Simulation summary

formula  space group  functional  average volume per atom [A^3/atom]  observed
PbHfO3  R3c  r2SCAN meta-GGA  14.2  PbHfO3 (Pbam): volume = 13.97 Å³/atom (diffraction)
Ti₂Ta₅Hf  No. 139  TM  18.0  -